Computed values

[DFT (r2SCAN)] Y2Se2Te (Immm): enthalpy of formation = -2.04 eV atom⁻¹
[DFT (PBEsol)] Cd6 S2 Se1 Te3 (P3m1, no. 156): incompressibility = 47 GPa
[rVV10] Ga2 Pb1 Se2 Sn1 (R3m, no. 160) (remark: doubtful: the cells may differ in a second way, such as a distortion that only some of them made, so their differences needn't come from the stated change): density ρ = 6.247 g cm⁻³, average nearest-neighbour interatomic distance = 2.683 Å, lattice constant a = 3.805 Å, cell length c = 39.65 Å, mean distance d_avg of the 4 nearest atoms from the Pb site = 3.281 Å
[B1WC] paraelectric barium monoaluminate, under uniaxial strain of +3% in the [0001] direction, other dimensions fixed: calculated energy band gap = 5.41 eV; vs observed: BaAl2O4 (P63): optical gap 6.5 eV (roughly, at 10 K, by ultraviolet excitation spectroscopy, on a powder)
[DFT (r2SCAN)] Fr1 O2 Pt1 (Cmcm, no. 63): lattice constant a = 5.556 Å, b-axis length = 12.35 Å, cell length c = 6.079 Å, density ρ = 7.165 g cm⁻³, average nearest-neighbour interatomic distance = 2.239 Å, mean nearest-neighbour (NN) distance of platinum for a coordination number of 4 = 1.966 Å
[DFT (r2SCAN)] Al6 Ga3 Hf2 Zr1 (Fmmm, no. 69), +1.6% (001) biaxial strain, out-of-plane dimension fixed: lowest optical phonon frequency at Γ (imaginary shown as negative) = 65.20 1/cm
[PBEsol+SOC] Li3CeBi2 (P-3m1): net spin moment = 0.15 μ_B/atom
[DFT (LDA)] ordered Cd0.75Zn0.25S0.75Te0.25 (Pm, no. 6), ε_biax = -1% in the (010) plane: E_strain = 1.377 meV atom⁻¹, average in-plane stress (σxx + σyy)/2 (tensile > 0) = -0.885 GPa
[MACE-MPA-0 (machine-learned potential)] ordered CeMnSi0.25Ge0.75 (I4mm, no. 107), pressurized to 5 GPa: lowest optical phonon frequency at Γ (imaginary shown as negative) = 72.13 1/cm
[hybrid DFT (HSE06)] Ti2ZrMo2 (R-3m): electronic density of states near the Fermi level (within about 0.2 eV) = 0.705 states/eV per atom
[LAK] La1 Sb1 Si1 Sn1 (Pmmm, no. 47) (remark: doubtful: it includes the strain energy of another functional's geometry): LaSn2Sb–LaSi2Sb mixing energy (P4/mmm endmembers as reference) = 22.05 meV atom⁻¹
[GFN1-xTB (tight binding)] Pt1 S2 Se2 Ti1 (P-3m1, no. 164), pressurized to 4.5 GPa (remark: doubtful: it relaxed to a cell whose proportions differ from the given one's by over 8%): average volume per atom = 16.7 Å³/atom
[hybrid DFT (HSE06)] In4GaP3Sb2 (R3m), +1.6% biaxial strain in the (11-20) plane: E_strain = 4.695 meV atom⁻¹, average in-plane stress (σxx + σyy)/2 (tensile > 0) = 1.778 GPa
[sX-LDA] ordered Cd0.25Zn0.75S0.75Se0.25 (R3m, no. 160): calculated energy band gap = 2.17 eV
[DFT (LDA)] Cu1 Te2 Y1 (R3m, no. 160), at the lattice parameters of CuInTe2: calculated direct band gap = 0.488 eV
[DFT (r2SCAN)] BAl2As2Sb (Pm): average volume per atom = 21.4 Å³/atom
[DFT (PBEsol)] Al4 As1 Ga3 P6 (R3m, no. 160): lowest optical phonon frequency at Γ (imaginary shown as negative) = 40.83 1/cm, average lattice thermal conductivity at room temperature = 32.74 W m⁻¹ K⁻¹, κL (⊥ c, 300 K) = 39.09 W m⁻¹ K⁻¹, κph ∥ c at room temperature = 20.03 W m⁻¹ K⁻¹, average lattice thermal conductivity of the isotopically pure crystal at room temperature = 33.38 W m⁻¹ K⁻¹
[B1WC] Br1 Cl2 H1 Rb4 (P2/m, no. 10), -0.5% strain applied along the [100] axis: average volume per atom = 35.1 Å³/atom
[PET-OMat-S (machine-learned potential)] monoclinic copper germanium sulphide, ε_biax = -0.75% in the (001) plane: average volume per atom = 18.6 Å³/atom
[hybrid DFT (HSE06)] NaLiTe (P-62m): calculated direct band gap = 3.145 eV
[hybrid DFT (HSE06)] Ni1 Ru5 (P-6m2, no. 187), at the lattice parameters of Ru5Pt: calculated energy band gap = 0.00 eV
[hybrid DFT (HSE06)] AgF (P63/mmc), +1.2% biaxial strain in the (0001) plane (remark: doubtful: it relaxed to a cell whose proportions differ from the given one's by over 8%; without LO-TO splitting): highest optical phonon frequency at Γ = 316 1/cm
[hybrid DFT (HSE06)] TaIrSn (F-43m) (remark: without LO-TO splitting): highest optical phonon frequency at Γ = 202 1/cm
[DFT (PBEsol)] Li1 O1 S1 Y1 (P4/nmm, no. 129) (remark: doubtful): harmonic average of the effective mass of holes over crystal directions = 0.701 m_e